First-principles data

Formula, Space group, System, Method, Remark, Result, measured
rock-salt yttrium monoantimonide, -, -, MACE-MPA-0 (machine-learned potential), -, polycrystalline longitudinal elastic wave velocity vl 4.253 km/s; transverse acoustic velocity vT in polycrystalline form 2.464 km/s; elastic Debye temperature θD 261.8 K, -
Zr2HfPbSi2O12, C2, -, GGA-PBE, -, V/N 21.2 Å^3/atom, -
ordered Hf0.5Zr0.5O2, I-4m2, "neutral O vacancy (V_O) (next to 1 Hf and 2 Zr), 30-atom cell, from the pure elements", GGA-PBEsol, -, E_form 6.59 eV, -
ordered GeS0.5Se0.5, Pmc2_1, "2D slab, 4 layers", LDA, doubtful, valence band maximum below the vacuum level 4.63 eV, "GeS0.5Se0.5 (alloy, Pnma): ionisation energy 5.6 eV (XPS)"
GaAlSb2, P3m1, "(11-20) surface, 4.4 Å film", PBE0@PBE, -, electron affinity 3.21 eV, -
Ca3NAs(001) surface, Pnma, 13.3 Å film, PBE+D3(BJ), -, valence band maximum below the vacuum level 2.00 eV, -
InBaBO3F2, P-62c, "neutral In vacancy (V_In), 48-atom cell", r²SCAN, -, total magnetic moment per cell 3 Bohr magnetons; maximum local spin moment 0.435 Bohr magnetons, -
MoAl5, P6322, -, GGA-PBEsol, -, DOS near EF (about ±0.4 eV) 0.206 states/eV per atom, -